{"formula": "Mn3Pd4In", "sg": "I4/mmm", "case": "at 8 GPa", "xc": "PBEsol", "remark": "not the ground state; doubtful", "cell parameter along the c axis [Å]": 14.13}
{"formula": "FeCo2Rh", "sg": "C2/m", "xc": "PET-OMat-S (machine-learned potential)", "Voigt–Reuss–Hill shear modulus [GPa]": 99.54, "isotropic Young's modulus in the Voigt–Reuss–Hill (VRH) scheme [GPa]": 225.2, "E − E(I-4m2) [meV atom⁻¹]": 17.99, "VRH Poisson's ratio": 0.131, "longitudinal wave velocity of the polycrystalline aggregate [km/s]": 4.853, "transverse acoustic velocity vT in polycrystalline form [km/s]": 3.161}
{"formula": "anticotunnite magnesium germanide", "xc": "LDA", "atomic volume [Å^3/atom]": 19}
{"formula": "InGaP2", "sg": "P3m1", "case": "under biaxial strain of +3% in the (0001) plane, other dimensions fixed", "xc": "r2SCAN", "electron effective mass m* [m_e]": 0.16, "experiment": "InGaP2 (alloy, F-43m): electron mass = 0.092 m_e (film, optically detected cyclotron resonance)"}
{"formula": "WS2", "sg": "P-6m2", "case": "at 3 GPa", "xc": "HSE06+D3", "theoretical minimum direct band gap [eV]": 2.504, "hole effective mass (harmonic mean over directions) [m_e]": 0.736, "experiment": "WS2 (phase not stated) at ambient pressure: smallest direct gap = 1.93 eV (single crystal, 5 K, exciton transition at K point, optical absorption); WS2 (single layer, P63/mmc): hole mass = 0.39 m_e (monolayer, film, 300 K, parabolic fit of ARPES bands)"}
{"formula": "Ru2PdNi3GeSi2", "sg": "Ama2", "xc": "SOGGA", "remark": "doubtful: it includes the strain energy of another functional's geometry", "ΔE relative to the Amm2 ordered structure (67% unlike pairs) [meV atom⁻¹]": -1.359}
{"formula": "InCrGaF6", "sg": "C2", "xc": "HISS", "lowest Γ-point phonon frequency excluding acoustic modes (imaginary reported as negative) [cm-1]": 50.74}
{"formula": "RbTe", "sg": "Pbam", "case": "+0.8% [100] uniaxial strain", "xc": "PBEsol", "remark": "doubtful", "relative permittivity εr (electronic contribution, averaged over directions)": 6.760, "directionally averaged long-wavelength refractive index": 2.600}
{"formula": "ZrVCu2Ga4", "sg": "P4mm", "xc": "r2SCAN", "remark": "without LO-TO splitting", "highest optical phonon frequency at Γ [cm-1]": 265}
{"formula": "RbMgLiTe2", "sg": "I-4m2", "xc": "HSE06", "formation enthalpy [eV/atom]": -1.2}
{"formula": "Fe2Au6Cu", "sg": "C2/m", "xc": "PBEsol", "atomic volume [Å^3/atom]": 15}
{"formula": "Sn2GePb5", "sg": "Amm2", "xc": "r2SCAN", "formation enthalpy [eV/atom]": 0.2}
{"formula": "Cu2AlGaO4", "sg": "P-6m2", "xc": "r2SCAN+D3(BJ)-ATM", "atomic volume [Å^3/atom]": 10}
{"formula": "LiCoSi2O6", "sg": "R3", "xc": "HSE06", "theoretical minimum direct band gap [eV]": 5.051}
{"formula": "Ca4Nb2O9", "sg": "P63/m", "xc": "HSE06", "formation enthalpy [eV/atom]": -3.1}
{"formula": "Cs2MoBr5I", "sg": "I4mm", "case": "-0.75% biaxial strain in the (001) plane", "xc": "MACE-MPA-0 (machine-learned potential)", "atomic volume [Å^3/atom]": 39}